According to PET-OMat-S (machine-learned potential), YZn2Ga6 (space group P6/mmm) has a Hill-averaged shear modulus G_H of 9.91 GPa, a VRH-averaged elastic modulus E of 27.98 GPa, an elastic constant C11 of 77.95 GPa, an elastic constant C12 of 58.55 GPa, an elastic constant C13 of 35.47 GPa and an elastic constant C33 of 68.50 GPa.

According to WC, ordered Hf0.5Zr0.5C (space group P-3m1) (remark: doubtful: it includes the strain energy of another functional's geometry) has an energy per atom referenced to the P63/mmc atomic arrangement of 5.512 meV atom⁻¹.

At the r²SCAN level, NbW2CN2 (space group Amm2) (-1% [100] uniaxial strain) shows a unit-cell edge length a of 2.818 Å, a lattice parameter b of 2.923 Å, a lattice constant c of 15.19 Å, a density ρ of 13.28 g/cm3, a nearest-neighbor distance averaged over all atoms of 2.189 Å and a shortest N–neighbor distance in the first coordination shell of 2.190 Å.

According to rSCAN, fcc Ru ((111) in-plane biaxial strain of +1%) has a D(E) averaged from about 0.2 eV below to about 0.2 eV above E_F of 1.069 states/eV per atom, a Fermi velocity averaged over the Fermi surface of 6.944 10⁵ m/s, a strain-induced change in total energy of 5.766 meV atom⁻¹ and an average of the two in-plane principal stresses (tension taken as positive) of 6.854 GPa.

At the SevenNet-0 (machine-learned potential) level, Pb2CdS3 (space group Amm2) shows a V/N of 26.1 Å3/atom.

At the mBEEF level, Pt2Pd3Si4 (space group P3m1) (lattice fixed to that of Pt2Ni3Si4) shows a D(E) averaged from about 0.2 eV below to about 0.2 eV above E_F of 0.355 states/eV per atom.

At the GGA-PBEsol level, VW2 (space group P2_1/m) shows a D(E) averaged from about 0.2 eV below to about 0.2 eV above E_F of 0.579 states/eV per atom.

According to PBEsol+DMFT, Co2Al3 (space group I4/mmm) (under 1.5 GPa pressure) has a largest long-lived d-shell local moment in the paramagnetic state of 0.293 μ_B, a maximum instantaneous local moment of a d shell of 1.331 μ_B and a quasiparticle mass renormalisation of 1.595.

According to LDA (VWN), Mn7Ru (space group I4/mmm) (remark: not the ground state; doubtful) has a D(E) averaged from about 0.2 eV below to about 0.2 eV above E_F of 1.492 states/eV per atom.

At the r2SCAN+D3(BJ) level, C10H6Tl2F4N4 (space group C2/m) (at 2 GPa) (remark: without LO-TO splitting) shows a highest phonon wavenumber at q = 0 (without LO–TO splitting) of 3285 1/cm.

At the GGA-PBEsol level, Sr2TcO4 (space group I4/mmm) shows a D(E) averaged from about 0.2 eV below to about 0.2 eV above E_F of 0.309 states/eV per atom.

At the GW (G0W0@PBE) level, TaNbO5 (space group Pm) shows a calculated minimum direct energy gap of 3.662 eV.

According to HSE06+D3, ordered InTe0.5Se0.5 (space group P-6m2) has a calculated bandgap energy of 0.72 eV.

At the GGA-PBEsol level, Zr3Se (space group Cmcm) (on the lattice of Ti3Se) shows a D(E) averaged from about 0.2 eV below to about 0.2 eV above E_F of 0.556 states/eV per atom, a Hill-averaged shear modulus G_H of 92.49 GPa, a VRH-averaged elastic modulus E of 248.9 GPa, a VRH Poisson's ratio of 0.346, a longitudinal wave speed c_L in a polycrystal of 6.508 km/s and a transverse elastic wave velocity in the polycrystal of 3.160 km/s.

According to vdW-DF-cx, CF4 phase II (under 0.5 GPa pressure) has a calculated bandgap energy of 9.80 eV.

At the r²SCAN level, Ba2CaRu3O9 (space group R-3m) shows a D(E) averaged from about 0.4 eV below to about 0.4 eV above E_F of 0.584 states/eV per atom.

According to LAK, LuTaO4 (space group Cmc2_1) (+1% [001] uniaxial strain) has an electron band mass of 1.66 m0.

According to r²SCAN, cubic double perovskite Sr2AlNbO6 ((111) in-plane biaxial strain of +1.5%) (remark: doubtful: the result may have an error that comes from the set-up or the analysis) has a hole conductivity effective mass (directional harmonic mean) of 1.262 m0.

According to GGA-PBEsol, Ru4Ni5 (space group I4/mmm) (lattice fixed to that of Fe4Ni5) has an incompressibility of 413 GPa.

According to GAM, zircon-type HfSiO4 (-0.5% [001] uniaxial strain) has a V/N of 10.9 Å3/atom. Experimentally, unstrained HfSiO4 (I41/amd) has a volume of 10.73 Å³/atom (diffraction).

At the r²SCAN level, Sr4ZnCdSn4O2S12 (space group P-4) (remark: doubtful) shows a hole conductivity effective mass (directional harmonic mean) of 1.681 m0.

At the PET-OMAD-S (machine-learned potential) level, La3Zn4Si2 (space group P-62m) shows a Hill-averaged shear modulus G_H of 34.92 GPa, a VRH-averaged elastic modulus E of 89.77 GPa, an elastic constant C11 of 96.10 GPa, an elastic constant C12 of 44.31 GPa, an elastic constant C13 of 57.60 GPa and an elastic constant C33 of 128.0 GPa.

According to GGA-PBEsol, NiCu2 (space group P-3m1) has a D(E) averaged from about 0.2 eV below to about 0.2 eV above E_F of 0.602 states/eV per atom and a Fermi velocity averaged over the Fermi surface of 4.711 10⁵ m/s.

At the r²SCAN level, Sr2PtCu (space group P63/mmc) shows a unit-cell edge length a of 4.363 Å, a lattice constant c of 15.60 Å, a density ρ of 5.604 g/cm3, a nearest-neighbor distance averaged over all atoms of 2.847 Å, a shortest Pt–neighbor distance in the first coordination shell of 2.519 Å and a maximum first-shell Pt–neighbour separation r_max of 2.519 Å.

According to TASK, Al4B3P7 (space group Imm2) has an electron band mass of 0.35 m0.

At the PET-OMat-S (machine-learned potential) level, LaPt4Ag (space group F-43m) shows an E_form of -0.74 eV/atom.

At the GGA-PBEsol level, Hf8Cr (space group I4/mmm) shows a V/N of 20.3 Å3/atom.

According to DFT-LDA, Na2SeS (space group P63mc) (-0.8% biaxial strain in the (10-10) plane) (remark: doubtful) has a hole conductivity effective mass (directional harmonic mean) of 0.576 m0.

At the r²SCAN level, La5Ag4Sn (space group P4/mmm) shows a D(E) averaged from about 0.2 eV below to about 0.2 eV above E_F of 0.896 states/eV per atom.

At the HSE level, Al2TiO5 (space group Pnnm) ((010) in-plane biaxial strain of +3%) shows a maximum first-shell Ti–neighbour separation r_max of 1.831 Å and a lattice strain perpendicular to the (010) planes of -2.367 %.

At the r2SCAN+D3(BJ) level, CH3N3O2Se (space group P-1) (+0.8% biaxial strain in the (010) plane) shows a V/N of 11.7 Å3/atom.

According to GGA-PBEsol, K3AuGe4 (space group Pmmn) (remark: doubtful) has an electron band mass of 0.65 m0.